We ran rVV10 on monoclinic LaPO4 and found that its modulus of elasticity in shear (isotropic) is 51.5 GPa, its polycrystalline Young's modulus E is 134 GPa, its Poisson's ratio of a randomly oriented polycrystal is 0.303, its second-order elastic constant C11 is 238 GPa, its second-order elastic constant C12 is 69.7 GPa and its second-order elastic constant C13 is 66.9 GPa. As measured, it has a shear modulus of 51 GPa (polycrystal), a Young's modulus of 140 GPa (monazite) and a Poisson's ratio of 0.28 (monazite). When 1T-CrTe2 (space group P-3m1, #164) is calculated with B3LYP, the m_spin(Cr) is 3.22 Bohr magnetons.